First-principles data

Sc4Ru3Co in #139
functional: r²SCAN
V/N: 16.0 Å³ per atom

Ca3Mg4La in #123, neutral La-on-Ca antisite (site 1 of 2), supercell size: 32 atoms, reference: pure elements
functional: SCAN
remark: doubtful: it includes the strain energy of another functional's geometry
energy of formation: -0.16 eV

TiSn3S6Se2 in #166
functional: PBE0
calculated largest energy gap near the Fermi level: 1.707 eV
calculated energy gap between occupied and unoccupied states: 1.707 eV

Ta2Nb4C3 in Cm
functional: HSE
average DOS within approximately ±0.4 eV of the Fermi level: 0.235 states/eV per atom

(10-10) AuNiBi2 surface in #164, thickness t = 11.3 Å
functional: HSEsol+SOC
calculated energy gap: 0.00 eV

Cu3PSe4 in Pmn21
functional: r²SCAN
lattice parameter a: 7.675 angstrom
b: 6.668 angstrom
lattice parameter c: 6.377 angstrom
measured: a = 7.685, b = 6.656, c = 6.377 Å (diffraction, on the paper's own axes)

K2SCl6 in #225, neutral Cl-on-S antisite, supercell size: 36 atoms, reference: pure elements
functional: SevenNet-0 (machine-learned potential)
energy of formation: 2.24 eV

(11-20) RhPd2In6 surface in #164, thickness t = 4.5 Å
functional: r²SCAN
mean NN distance: 2.697 angstrom
separation of the film's two opposite outermost atomic planes: 2.404 angstrom
minimum distance between any two atoms: 2.627 angstrom

(110) YTi2Rh3 surface in #123, thickness t = 8.7 Å
functional: GGA-PBEsol
average DOS within approximately ±0.2 eV of the Fermi level: 0.798 states/eV per atom

Mg2Si in Pnma, (010) surface, 10.4 Å film
functional: GGA-PBEsol
workfunction: 3.99 eV

caesium iodate in #31, Ti on the I site, 1-in-6 replacement
functional: LDA
M_tot per cell: 1 Bohr magnetons
largest local spin magnetic moment μ_spin: 0.605 Bohr magnetons

(10-11) Rh2ZnSn4 surface in #166, thickness t = 11.1 Å
functional: HSE12s
remark: doubtful: it includes the strain energy of another functional's geometry
surface energy γ: 0.89 J m-2